Crystal & Space group & Case & Method & Remark & Energy of formation [eV per atom] & experimental value \\
\hline
Cd$_2$Hg$_3$Se$_2$Te$_3$ & Imm2, no. 44 & - & DFT (PBE) & doubtful: it includes the strain energy of another functional's geometry & -0.29 & - \\
K3NaSe2 & P-4m2 & - & SevenNet-l3i5+D3(BJ) (machine-learned potential) & - & -1.12 & - \\
Bi$_4$SeS$_4$Te & Cm, no. 8 & - & DFT (PBE) & doubtful: it includes the strain energy of another functional's geometry & -0.28 & - \\
LaSiGeNbO$_8$ & I-4m2, no. 119 & - & DFT (PBEsol) & - & -2.61 & - \\
V$_2$NbTa$_2$C$_5$ & Immm, no. 71 & - & PET-OMat-S (machine-learned potential) & - & -0.51 & - \\
HfZrSi2 & Pmn21 & - & DFT (PBE) & doubtful: it includes the strain energy of another functional's geometry & -0.88 & - \\
BaSi$_2$ & P4$_3$32, no. 212 & - & DFT (PBE) & - & -0.37 & BaSi2 (Pnma): formation enthalpy = -36.6 kcal/mol (298 K) \\
Rb$_2$N$_2$O$_3$Se$_2$S & Pm, no. 6 & - & AM05 & - & -0.55 & - \\
SnSiGe2 & P31m & - & DFT (PBEsol) & - & 0.09 & - \\
SnGe$_5$N$_8$ & Pm, no. 6 & - & SevenNet-l3i5 (machine-learned potential) & - & 0.00 & - \\
Bi3SbSe2Te4 & Pm & - & DFT-LDA & doubtful: it includes the strain energy of another functional's geometry & -0.22 & - \\
CsKNaScF$_6$ & Pmmm, no. 47 & - & DFT (PBEsol) & doubtful: it includes the strain energy of another functional's geometry & -3.26 & - \\
In$_4$GaAlAs$_5$P & Cm, no. 8 & - & DFT (PBEsol) & doubtful: it includes the strain energy of another functional's geometry & -0.24 & - \\
CGeSi4 & Imm2 & - & DFT (PBEsol) & - & 0.26 & - \\
wurtzite ZnTe & P63mc & - & DFT (PBE) & - & -0.46 & ZnTe (F-43m): formation enthalpy = -120 kJ/mol (298 K, thermochemical tables) \\
Cd$_4$Mg$_3$HgS$_4$Se$_4$ & P3m1, no. 156 & - & DFT (PBEsol) & - & -0.80 & - \\
Ti$_3$C$_2$F & P-4m2, no. 115 & - & DFT (PBEsol) & - & -0.90 & - \\
Sn3SiC4 & P-43m & - & r2SCAN meta-GGA & - & 0.50 & - \\
Zn$_3$CdO$_4$ & P-43m, no. 215 & - & vdW-DF & - & -1.55 & - \\
CsRbK$_2$Nb$_4$O$_{12}$ & I4/mmm, no. 139 & - & BLYP & doubtful: it includes the strain energy of another functional's geometry & -2.58 & - \\
Ge2Si & I-4m2 & - & DFT (PBE) & - & 0.03 & - \\
Ge4Si & C2/m & - & SevenNet-l3i5 (machine-learned potential) & - & 0.00 & - \\
rock-salt NaCl & Fm-3m & - & PET-OMat-S (machine-learned potential) & - & -1.96 & formation enthalpy = -410.9 kJ/mol (rock salt (B1), 298 K) \\
LaScSi$_2$O$_7$ & C2, no. 5 & - & r2SCAN meta-GGA & - & -3.48 & - \\
AlN & - & - & DFT (PBEsol) & doubtful: it includes the strain energy of another functional's geometry & -1.45 & formation enthalpy = -318.4 kJ/mol (wurtzite, 300 K) \\
IrPtRh$_2$Ni$_2$Al$_6$ & I4mm, no. 107 & - & DFT (PBE) & - & -0.88 & - \\
HfTiSi4 & Amm2 & - & PET-OMAD-S (machine-learned potential) & - & -0.66 & - \\
CdZn$_2$Se$_3$ & Imm2, no. 44 & - & PBEsol+D3(BJ) & - & -0.49 & - \\
BiSbI6 & R3 & sheet, 1 layer & PBE+D3 & doubtful: it includes the strain energy of another functional's geometry & -0.64 & - \\
In$_3$Ga$_2$AlSb$_6$ & Pm, no. 6 & - & DFT-LDA & - & -0.09 & - \\
As$_2$S$_3$ & P-1, no. 2 & - & PET-MAD-S 1.6+D3(BJ) (machine-learned potential) & - & -0.24 & As2S3 (α, orpiment, P21/c): formation enthalpy = -85.8 kJ/mol (298.15 K) \\
ZrO2 & P42/nmc & - & LAK & doubtful: it includes the strain energy of another functional's geometry & -3.78 & ZrO2 (phase not stated): formation enthalpy = -1080 kJ/mol (298 K) \\